Computed values

[rev-vdW-DF2] trigonal MoW3Se4Te4 (No. 156): formation enthalpy = -0.31 eV/atom
[PBE] fluorite CaF2: lowest Γ-point phonon frequency excluding acoustic modes (imaginary reported as negative) = 233.3 1/cm, orientationally averaged electronic relative permittivity ε_r,∞ = 2.267, polarization-averaged long-wavelength refractive index = 1.506, extraordinary minus ordinary refractive index = 0.000; vs measured: electronic permittivity 2.05 (fluorite, 300 K, FT-IR reflectivity and transmittance with Lorentz fit), refractive index 1.434 (average index); CaF2 (Fm-3m): size of the birefringence 0.0025 (evaporated film, from columnar microstructure, optic axis normal to film)
[PBE] SnGe2 (P-3m1) (remark: doubtful): DOS near E_F (about ±0.2 eV) = 0.067 states/eV per atom
[PBE] YFe2Al10 (Cmcm): maximum atom-resolved spin moment = 0.000 μ_B
[RPBE] tetragonal AgRbS (No. 129), on the lattice of RbNaS: electron band mass = 0.21 mₑ
[PBE] W, -1% biaxial strain in the (001) plane (remark: doubtful): total energy per atom referenced to zero strain = 5.366 meV per atom
[PBE] monoclinic PbGe4SiN8 (No. 12): electron band mass = 0.17 mₑ
[PBEsol] orthorhombic CdMg4O5 (No. 71), at 4 GPa: cell volume per atom = 9.9 Å^3/atom
[GLLB-SC] monoclinic Ga2Al2P3As (No. 6), at 1.5 GPa: electron band mass = 0.31 mₑ
[rigid-ion Morse (force field)] cubic perovskite BaGeO3, started as C2/m: cell volume per atom = 12.0 Å^3/atom
[AM05] trigonal Bi2Li5Na (No. 156): computed band gap E_g = 0.48 eV
[GW (G0W0 from PBE)] rhombohedral Sn2CdZnO6 (No. 146): computed band gap E_g = 2.21 eV
[PBE+D3(BJ)] inverse spinel SnMg2O4 (No. 74): computed direct band gap = 2.589 eV
[SevenNet-l3i5 (machine-learned potential)] rhombohedral AlGaSb2 (No. 160), -2.25% uniaxial strain along [0001]: total energy per atom referenced to zero strain = 2.553 meV per atom, uniaxial normal stress (compression negative) = -1.200 GPa
[PBEsol+U] CdZnSSe (R3m), +1% biaxial strain in the (0001) plane: cell volume per atom = 23.4 Å^3/atom
[PBE+D3(BJ)] cubic Sn (No. 221), at 1 GPa: bulk elastic modulus = 58 GPa; vs measured: Sn (β (body-centered tetragonal), I41/amd) at ambient pressure: bulk modulus 57 GPa
[rSCAN] monoclinic Pb2SSe (No. 12): cell volume per atom = 27.8 Å^3/atom
[PBE] tetragonal Zn2SSe (No. 115): density = 4.603 g/cm3, mean NN distance = 2.399 Å, lattice parameter a = 3.951 Å, unit cell dimension c = 5.588 Å, minimum Zn–neighbor distance d_min = 2.378 Å
[PBE] tetragonal Pt3Co3Fe2 (No. 115), -1.2% uniaxial strain along [001]: DOS near E_F (about ±0.2 eV) = 0.801 states/eV per atom, degree of spin polarisation around E_F = -52.71 %, maximum atom-resolved spin moment = 2.983 μ_B, total energy per atom referenced to zero strain = 0.927 meV per atom, uniaxial normal stress (compression negative) = -1.919 GPa
[PBEsol] Ir: DOS near E_F (about ±0.2 eV) = 0.919 states/eV per atom, average Fermi velocity = 7.844 10⁵ m/s, arithmetic mean of the Voigt and Reuss shear moduli = 244.8 GPa, E_Hill = 607.2 GPa, elastic stiffness coefficient c11 = 649.9 GPa, elastic stiffness coefficient c12 = 259.9 GPa; vs measured: shear modulus 210 GPa (fcc, 293 K), Young's modulus 528 GPa (fcc, 293 K), C11 580 GPa (single crystal, 300 K), C12 242 GPa (single crystal, 300 K)
[optB88-vdW] rhombohedral GaInN2 (No. 166), at 4 GPa: lowest Γ-point phonon frequency excluding acoustic modes (imaginary reported as negative) = 125.1 1/cm
[MACE-MPA-0 (machine-learned potential)] monoclinic TiZrN2O (No. 8): formation enthalpy = -2.00 eV/atom
[LDA (VWN)] BiMnSbSe4, 2D sheet: maximum atom-resolved spin moment = 4.273 μ_B
[GW (G0W0 from PBEsol)] InAlP2 (P3m1), on the lattice of GaAlP2: computed direct band gap = 2.677 eV; vs measured: Al0.5In0.5P (alloy, F-43m): smallest direct gap 2.61 eV (film, 6e+17 carriers per cm³, p-type cladding layer in laser structure, photoreflectance)
[r2SCAN] hexagonal WSSe (No. 187), +2% biaxial strain in the (0001) plane: electron band mass = 0.42 mₑ
[r2SCAN] tetragonal InAl3 (No. 139): electronic density of states at the Fermi level N(E_F) = 0.424 states/eV per atom, average Fermi velocity = 14.85 10⁵ m/s
[WC] orthorhombic NbTaAsP (No. 44) (remark: doubtful: the average over energy may be far from the value at the Fermi level itself, and can even change the other way): DOS near E_F (about ±0.2 eV) = 0.166 states/eV per atom
[MACE-MPA-0 (machine-learned potential)] monoclinic B2NP (No. 8), -0.75% biaxial strain in the (001) plane: cell volume per atom = 8.8 Å^3/atom
[PBE] hexagonal Cu10ScSr (No. 191): cell volume per atom = 15.2 Å^3/atom
[PET-OMAD-S (machine-learned potential)] tetragonal ZnCdS2 (No. 115): lowest Γ-point phonon frequency excluding acoustic modes (imaginary reported as negative) = 69.72 1/cm
[PBEsol] trigonal Ge7C (No. 156), +0.8% biaxial strain in the (0001) plane: total energy per atom referenced to zero strain = 1.304 meV per atom, half-trace of the in-plane stress tensor (compression negative) = 1.419 GPa
[HSEsol] tetragonal TiLi2SiO5 (No. 129), -0.75% biaxial strain in the (001) plane: computed direct band gap = 5.545 eV